According to r2SCAN meta-GGA, Na₂Zr(OH)₆ (P3̄, #147) has a clamped-ion dielectric permittivity ε(∞) of 2.65. Experimentally, GeS (Pnma) has an electronic permittivity of 14.8 (along c). At the r2SCAN meta-GGA level, orthorhombic GeS (Pnma, #62) shows a clamped-ion dielectric permittivity ε(∞) of 10.63.